We ran DD-PBE0 on GePb2Si2C4Sn [P1] (+1% strain along the [001] axis, no transverse cell relaxation) and found that its calculated smallest valence-to-conduction band gap at the same k-point is 0.886 eV.

We ran DD-RSH-CAM on AsFCl2 [Cm] (at 6 GPa) and found that its calculated smallest valence-to-conduction band gap at the same k-point is 4.891 eV.

We ran hybrid DFT (HSE06) on Te [R-3] (at 1 GPa) and found that its calculated smallest valence-to-conduction band gap at the same k-point is 1.245 eV. When Te (P3121) at ambient pressure is measured, the band gap is 0.32 eV (298 K).

We ran r2SCAN0 on Ag2LiInBr2Cl4 [P1] (using the Na2LiInBr2Cl4 cell parameters) and found that its calculated smallest valence-to-conduction band gap at the same k-point is 4.119 eV.

When Al2PSb [R3m] (-1.5% biaxial strain in the (10-10) plane) is calculated with r2SCAN+rVV10, the calculated smallest valence-to-conduction band gap at the same k-point is 0.737 eV.

When InGa6As5Sb2 [Imm2] is calculated with HSEsol, the calculated smallest valence-to-conduction band gap at the same k-point is 0.428 eV.

We ran hybrid DFT (HSE06) on Rb2ScInBr6 [R-3] and found that its calculated smallest valence-to-conduction band gap at the same k-point is 3.363 eV.

We ran GW (G₀W₀@r2SCAN) on the titanium oxide TiO2 [I-4] (using the GeO2 cell parameters) and found that its calculated smallest valence-to-conduction band gap at the same k-point is 6.472 eV. As measured, unstrained TiO2 (anatase, I41/amd) has a smallest direct gap of 3.5 eV.

We ran SOGGA11-X on the calcium vanadium oxide Ca2V2O7 [P-1] and found that its calculated smallest valence-to-conduction band gap at the same k-point is 6.838 eV. Experimentally, it has a band gap of 2.67 eV (powder, UV-visible absorption edge).

When Mg2CdP2 [P3m1] (on the lattice of Mg2ZnP2) is calculated with DFT (r2SCAN), the calculated smallest valence-to-conduction band gap at the same k-point is 1.976 eV.

When BeZn4SSe4 [R3m] is calculated with r2SCAN+SOC, the calculated smallest valence-to-conduction band gap at the same k-point is 2.126 eV.

We ran DFT (r2SCAN) on ScAgTe2 [P3m1] and found that its calculated smallest valence-to-conduction band gap at the same k-point is 1.244 eV.

When the aluminum nitride AlN [Fm-3m] (-1% biaxial strain parallel to (110)) is calculated with B1WC, the calculated smallest valence-to-conduction band gap at the same k-point is 7.387 eV. In the lab, AlN (F-43m) shows a smallest direct gap of 5.93 eV (film, spectroscopic ellipsometry).

We ran HISS on RbSeO4 [P-1] (using the KSeO4 cell parameters) and found that its calculated smallest valence-to-conduction band gap at the same k-point is 7.254 eV.

We ran r2SCAN+rVV10 on SrCdAsI [R-3m] (-1% biaxial strain parallel to (0001)) and found that its calculated smallest valence-to-conduction band gap at the same k-point is 1.185 eV.

We ran WC on Sr2Sn [Fm-3m] (at 8 GPa) and found that its calculated smallest valence-to-conduction band gap at the same k-point is 0.160 eV.